ordered Ge<sub>1.5</sub>Si<sub>1.5</sub>N<sub>4</sub> (R-3m)
functional: PBE
hole conductivity effective mass (directional harmonic mean): 0.823 mₑ

PdNb<sub>2</sub>S<sub>3</sub>Se<sub>3</sub> (Cm)
functional: PBE+D3(BJ)
shortest Se–X distance (X in the first shell): 2.453 Å
maximum first-shell Se–neighbour separation r<sub>max</sub>: 2.738 Å

M'-GdTaO<sub>4</sub>, (100) plane strained biaxially by +1.5%
functional: PBEsol
maximum local spin moment: 6.785 μB
strain energy per atom: 4.086 meV per atom
avg. in-plane stress (+ = tension): 3.741 GPa

ordered WSn<sub>0.2</sub>Si<sub>1.8</sub> (Fmm2)
functional: PBE
volume: 14.3 Å^3/atom

YSc<sub>2</sub>AlN<sub>4</sub> (R-3m)
functional: HSE06
calculated E<sub>gap</sub>: 1.15 eV

calcite CaCO3 (R-3c), +1.6% biaxial strain in the (0001) plane, other dimensions held
functional: PBEsol
calculated minimum vertical band gap: 5.107 eV

Ca<sub>3</sub>Co<sub>3</sub>Sb<sub>4</sub> (I-42d)
functional: PBE
total magnetic moment per atom: 0.05 Bohr magnetons per atom

CoNbMo<sub>2</sub>O<sub>10</sub> (P4mm)
functional: PBE
average electron effective mass: 1.18 mₑ

LuCr<sub>6</sub>Ge<sub>6</sub> (P6/mmm)
functional: PBE
unit cell dimension a: 5.086 Å
lattice parameter c: 8.293 Å
measured: a = 5.151, c = 8.265 Å (single crystal, 295 K, single-crystal X-ray diffraction)

ordered Ba<sub>0.5</sub>Sr<sub>0.5</sub>TiO<sub>3</sub> (Fm-3m)
functional: PBE
remark: doubtful: it includes the strain energy of another functional's geometry
formation enthalpy: -3.08 eV atom⁻¹

SnCSi<sub>6</sub> (P-42m), [001] axis strained uniaxially by +0.75%
functional: GFN1-xTB (tight binding)
strain energy per atom: 0.293 meV per atom
applied uniaxial stress (σ > 0 for tension): 0.585 GPa

Zr<sub>5</sub>SiN<sub>8</sub> (R-3m)
functional: PET-OMat-S (machine-learned potential)
lowest zone-centre optic mode frequency (negative when imaginary): -117.9 cm-1